Calculated properties

In<sub>2</sub>SeS, 2D slab
functional: HSE06@PBE
theoretical band gap E<sub>g</sub>: 2.6 eV

Mn3GaN (Pm-3m), -0.8% biaxial strain in the (001) plane
functional: PET-OMat-S (machine-learned potential)
volume per atom: 11 Å³/atom
experiment: unstrained Mn3GaN (Pm-3m): volume = 11.85 Å³/atom (diffraction)

Ru5Rh (C2/m), +2.4% biaxial strain in the (001) plane
functional: r2SCAN meta-GGA
electronic DOS in a window of about ±0.2 eV centered on the Fermi energy: 1.083 states/eV per atom
average in-plane stress (tensile positive): 15.45 GPa

barium calcium titanium oxide BaCaTi<sub>2</sub>O<sub>6</sub> (P4mm)
functional: SevenNet-0+D3(BJ) (machine-learned potential)
ΔE<sub>f</sub>: -3.2 eV per atom